Calculated properties

tetragonal VIr, biaxially strained by +1% in the (100) plane by AM05 → mean atomic volume 13.6 A^3/atom [expt.: unstrained VIr (P4/mmm): volume 13.79 Å³/atom (diffraction)]